- Sc3Co2Zn in P4/mmm: HSE06 hybrid DFT computed band gap 0.00 eV
- BaAgGa<sub>6</sub> in #123: DFT (PBEsol) lattice parameter along the a axis 4.562 Å, unit-cell edge length c 7.888 Å, crystal density 6.712 g/cm3, mean nearest-neighbor separation 2.716 Å
- FeWCl<sub>7</sub> in #1: rev-vdW-DF2 enthalpy of formation -0.90 eV atom⁻¹
- Hf2Zr3Se4Te6 in Cm, -4.5% uniaxial strain along [100]: MGGAC computed band gap 0.00 eV
- Ca<sub>4</sub>N<sub>2</sub>HBr in #166, on the lattice of Sr4N2HBr: r2SCAN meta-GGA mean nearest-neighbor separation 2.700 Å, Ca-site bond distance averaged over the first neighbor shell 2.696 Å
- Sc3GaO in C2/c: MACE-MPA-0 (machine-learned potential) minimum optical phonon frequency ω<sub>min</sub> at the Γ point (imaginary modes negative) 77.68 cm-1
- C<sub>12</sub>H<sub>28</sub>NiP<sub>2</sub>Se<sub>4</sub> in #14: rVV10 V/N 10.6 Å3/atom; vs measured: volume = 10.85 Å³/atom (100 K, diffraction)
- Nb<sub>6</sub>MnMg in #200: r2SCAN meta-GGA aggregate compressional wave velocity V<sub>P</sub> 5.534 km/s, transverse wave speed c<sub>T</sub> in a polycrystalline solid 2.552 km/s, Debye temperature from elastic wave velocities 331.9 K
- FeSi2 in Cmce, -3% biaxial strain in the (010) plane: DFT (PBEsol) directionally averaged hole effective mass (harmonic mean) 0.276 m_e, ΔE vs. the undeformed cell 29.58 meV/atom, average in-plane stress (tensile positive) -13.75 GPa; vs measured: unstrained FeSi2 (Cmce): hole mass = 0.9 m_e (multi-band fit to Udono's measured conductivity)
- Zr<sub>2</sub>NbNi<sub>4</sub>Si<sub>4</sub> in #44: WC computed band gap 0.00 eV
- Sc<sub>2</sub>MnCuCd<sub>4</sub> in #38: DFT (PBEsol) crystal density 7.308 g/cm3, mean nearest-neighbor separation 2.750 Å, lattice parameter along the a axis 8.888 Å, unit cell dimension b 3.239 Å, unit-cell edge length c 10.39 Å, average nearest-neighbor distance at the 12-coordinate Cd site 3.007 Å
- Cs<sub>2</sub>Rb<sub>2</sub>KCuSb<sub>2</sub> in #166: MACE-MPA-0 (machine-learned potential) V/N 41.6 Å3/atom